First-principles data

crystal; space group; case; theory; remark; result; measured
Mn3Sn; Pm-3m, no. 221; -; r²SCAN; -; formation energy -0.1 eV/atom; -
MnNb2N3; C2/m, no. 12; -; r²SCAN; -; volume 11 Å³/atom; -
YPt4In; Cmmm, no. 65; -; r²SCAN; -; magnetic moment 0.0 μB/atom; -
Zr9CoPd9Pb8Bi; Imm2, no. 44; -; PBEsol; -; magnetic moment 0.0 μB/atom; -
Bi; P-3c1; -; r²SCAN+rVV10; -; volume 39 Å³/atom; Bi (R-3m): volume 35.38 Å³/atom (diffraction)
Zn4CoMnGe3Te9; Cm, no. 8; -; r²SCAN; -; bulk modulus 43 GPa; -
AgTiO2; Pmmn; -; r²SCAN+U; -; volume 13 Å³/atom; -
Tl2Te3O7; P-1, no. 2; -; r²SCAN+rVV10; -; volume 18 Å³/atom; -
InVO3; C2, no. 5; -; r²SCAN+U; the magnetic order is undecided; magnetic moment 0.4 μB/atom; -
ScTi4Mn2(10-11) surface; R-3m, no. 166; -; r²SCAN; -; surface energy 1.8 J/m2; -
TiGaSn; P4/nmm, no. 129; -; r²SCAN; the magnetic order is undecided; magnetic moment 0.1 μB/atom; -
BaLa5Ga3; Pmc2_1, no. 26; -; r²SCAN; the magnetic order is undecided; "largest atomic moment 0.25 μB; magnetisation 0.08 T; size of the spin polarisation at Fermi level 61 %; lead of parallel spins over the best other order 0.0 meV per magnetic atom"; -
La10Co7Ga3; Pmc2_1, no. 26; -; r²SCAN; -; volume 25 Å³/atom; -
Ba2Sr2BiSbTe; P212121; light: sun, lifetime: 1, gap: HSE06, bands: semilocal, shift: 0.4; HSE06, with r²SCAN's spin-orbit correction and a shift set by hand; with an input set by hand; calculated band gap in the cell 1.81 eV; -
CaZrO; P4/nmm, no. 129; -; r²SCAN; -; "density 4.66 g/cm³; energy above competing phases 189 meV/atom; cohesive energy 5.49 eV/atom; states at Fermi level 0.51 per eV per atom"; -
Ru3Pd; Cmcm, no. 63; -; r²SCAN; -; formation energy 0.2 eV/atom; -
BaMgSb2(3 1 0) surface; Pnma, no. 62; -; r²SCAN+rVV10; -; surface energy 0.7 J/m2; -
LiBe4H3(BH4)6; P-4; (100) surface; r²SCAN; perhaps lowered by a distortion; surface energy 0.1 J/m2; -
ScAlP; P3m1, no. 156; -; r²SCAN+rVV10; -; magnetic moment 0.0 μB/atom; -
Mn2Fe3Ge3; Cmcm, no. 63; double counting: fixed, bands: r2scan, kelvin: 600; r²SCAN+DMFT at 600 K with a fixed double counting, paramagnetic; -; "paramagnet's gap by DMFT 0.0 eV; paramagnet's largest lasting local moment along one axis by DMFT 2.95 μB; largest instantaneous local moment along one axis by DMFT 3.26 μB"; -
guanajuatite (bismuth triselenide); -; -; G0W0 with spin-orbit coupling; -; calculated band gap 1.1 eV; Bi2Se3 (trigonal layered, R-3m): band gap 0.2 eV (optical measurement)
MnFe3Sc4O12; P31m, no. 157; -; r²SCAN+U; the magnetic order is undecided; "largest atomic moment 3.85 μB; magnetisation 0.00 T; lead of parallel spins over the best other order -146 meV per magnetic atom"; -
BeSi2Sb2; C2/c, no. 15; -; r²SCAN+rVV10; -; volume 23 Å³/atom; -
Ir2O3; Pm; -; r²SCAN; the magnetic order is undecided; "largest atomic moment 0.19 μB; magnetisation 0.01 T; size of the spin polarisation at Fermi level 1 %; lead of parallel spins over the best other order 2 meV per magnetic atom"; -
BiFeO3; P63cm; (10-10) surface; r²SCAN+rVV10; -; ionization potential 4.8 eV; -
Ni3CdZn4; I-42m; (312) surface, no spin; r²SCAN+rVV10; perhaps lowered by a distortion; surface energy 0.3 J/m2; -
KSrSb; F-43m, no. 216; -; r²SCAN; -; relative energy of the ZrBeSi-type form -57 meV per atom; -
Li2PtO2(0 0 1) surface; Immm, no. 71; -; r²SCAN; -; surface energy 0.8 J/m2; -
Sc3ZrCo3Pd4Sn4; R3m, no. 160; -; r²SCAN; the magnetic order is undecided; "largest atomic moment 1.57 μB; magnetisation 0.06 T; size of the spin polarisation at Fermi level 13 %; lead of parallel spins over the best other order -10.2 meV per magnetic atom"; -
In4C4PH12ClF12; R3m; -; r²SCAN; -; "density 3.62 g/cm³; energy above competing phases 39 meV/atom; cohesive energy 3.90 eV/atom"; -
Cs7Sc4VS12(10-11) surface; P3m1, no. 156; -; r²SCAN; -; surface energy 0.2 J/m2; -
metaboric acid; Pca2_1, no. 29; -; HSE06; -; calculated band gap 9.4 eV; -